MgMnPd6 (I4mm), (100) surface, 9.7 Å film
functional: PET-OMat-S (machine-learned potential)
surface energy: 1.45 J/m^2

MgCr2O4 (I41/amd)
functional: DFT (PBEsol)
highest spin moment of any atom: 2.702 Bohr magnetons
experiment: ordered moment = 1.63 μB (for Cr, neutron powder diffraction)

ScTiNi2 (P4/mmm), Pt substituting for Ni, 12.5% Pt
functional: DFT (PBEsol)
D(E) averaged from about 0.4 eV below to about 0.4 eV above EF: 0.975 states/eV per atom

CrSnO2 (R-3m), F substituting for O, 1 in 14
functional: r2SCAN meta-GGA
remark: doubtful
D(E) averaged from about 0.4 eV below to about 0.4 eV above EF: 0.137 states/eV per atom

Pd12Au3Bi (P4/mmm), neutral antisite gold on the palladium sublattice (site 1 of 5), supercell size: 32 atoms
functional: DFT (PBEsol)
D(E) averaged from about 0.4 eV below to about 0.4 eV above EF: 1.042 states/eV per atom

Sn3Ge4C (P3m1), neutral missing germanium atom (site 3 of 4), 32-atom simulation cell, with respect to the elemental phases
functional: DFT-LDA
remark: doubtful: it includes the strain energy of another functional's geometry
E_form: 1.83 eV

Sc5AuAl4 (P4/mmm)
functional: PET-OMAD-S (machine-learned potential)
incompressibility: 80 GPa

TaPt5 (C2/m), (010)-oriented surface, 7.8 Å thick layer
functional: HSE06 hybrid DFT
calculated band-gap energy: 0.00 eV